Cd4OF6 (P42/nmc): theory against experiment

Lattice constant a. Calculations give 7.54 Å with HSE06 and 7.505 Å with r²SCAN. Experiment gives 7.499 Å (293 K, diffraction).

Lattice constant c. Calculations give 5.417 Å with r²SCAN and 5.443 Å with HSE06. Measurements give 5.406 Å (293 K, diffraction).

Volume. Calculations give 13.87 Å³/atom with r²SCAN. Measurements give 13.82 Å³/atom (293 K, diffraction).